Calculated properties

Compound	Space group	Case	Functional	Remark	Formation enthalpy [eV/atom]	lab value
Co2Pt2GeSi3	Pm	-	PET-OMat-S (machine-learned potential)	-	-0.54	-
TiSiC2	R3m	-	GGA-PBE	-	-0.12	-
W2S3Se	P-6m2	P-6m2 order with 15% unlike pairs	rev-vdW-DF2	-	-0.87	-
Li2VBiO6	R3	-	AM05	-	-1.72	-
BaCdPb2	Amm2	-	LAK	doubtful: it includes the strain energy of another functional's geometry	-0.23	-
SrCaF4	R-3m	-	PET-MAD-S 1.6 (machine-learned potential)	-	-4.26	-
Pt4GeSi	P-6m2	-	GGA-PBE	-	-0.32	-
ZrSnS2Se2	Pm	-	DFT-LDA	doubtful: it includes the strain energy of another functional's geometry	-0.91	-
Hf2SSe3	P3m1	-	DFT-LDA	doubtful: it includes the strain energy of another functional's geometry	-1.47	-
IrPb	R-3m	-	GGA-PBEsol	-	0.62	-
PbSnO2S	I4mm	-	GGA-PBEsol	-	-0.87	-
Li5Mn3P4O16	Pm	-	PBE+U	-	-2.63	-
Pb2STe	P4/mmm	-	GGA-PBE	-	-0.39	-
Al3Se2S	-	sheet	GGA-PBE	-	-0.77	-
PbSiSb2	R3m	-	optB88-vdW	doubtful: it includes the strain energy of another functional's geometry	0.26	-
Cu4HfS4	I-42m	-	PET-OMAD-S (machine-learned potential)	-	-0.63	-
AgCuAl4	P4/mmm	-	GGA-PBEsol	doubtful: it includes the strain energy of another functional's geometry	0.07	-
MgCd2HgSe4	Pmm2	-	GGA-PBEsol	doubtful: it includes the strain energy of another functional's geometry	-0.63	-
NbTaAl6	C2/m	-	SCAN	doubtful: it includes the strain energy of another functional's geometry	-0.41	-
GeZrO4	P-4m2	-	GGA-PBE	doubtful: it includes the strain energy of another functional's geometry	-2.27	-
WS3	Pm-3m	-	GGA-PBE	-	0.00	-
ZrMo2Nb2N5	Imm2	-	GGA-PBE	-	-0.77	-
SrFe2TiO6	R3	-	TPSS	doubtful: it includes the strain energy of another functional's geometry	-2.15	-
cubic CsPbBr3	Pm-3m	-	revPBE+D3(BJ)	-	-1.54	-
cubic caesium lead chloride	-	-	GGA-PBEsol	-	-1.55	-
Ba3Si	P6_3/mcm	-	PET-OMat-S (machine-learned potential)	doubtful: it includes the strain energy of another functional's geometry	-0.11	-
Zn4ZrP2As2	P4/mmm	-	GGA-PBE	doubtful: it includes the strain energy of another functional's geometry	-0.22	-
Cs2SeBrF6	Fm-3m	-	PET-MAD-S 1.6 (machine-learned potential)	-	-2.07	-
TiNb2N3	P-3m1	-	PW91	-	-1.29	-
Cd2SeTe	R3m	-	SevenNet-0 (machine-learned potential)	-	-0.54	-
CuPt-ordered Ga2PAs	-	-	DFT-LDA	-	-0.37	-
MgSe	P63mc	-	WC	doubtful: it includes the strain energy of another functional's geometry	-1.24	MgSe (Fm-3m): formation enthalpy -293 kJ/mol, or -1.52 eV/atom (powder, tabulated experimental enthalpy)